First-principles data

crystal	symmetry	system	method	calculated band gap [eV]	measured
cubic gadolinium oxide	-	-	HSEsol	4.93	band gap = 5.4 eV (at an unstated temperature)
delta-hafnium nitride	-	biaxially strained by +0.75% in the (001) plane	PBE	0.00	unstrained HfN (Fm-3m): band gap = 0 eV (a metal, no gap)
monoclinic ordered Sn₀.₆₂₅Ge₀.₁₂₅Si₀.₂₅	Cm, no. 8	-	revPBE+D3(BJ)	0.00	-
rhombohedral Sb₂S₃ (antimony trisulfide)	R-3m, no. 166	biaxially strained by -0.75% in the (0001) plane	LDA	0.00	unstrained Sb2S3 (stibnite, Pnma): band gap = 1.72 eV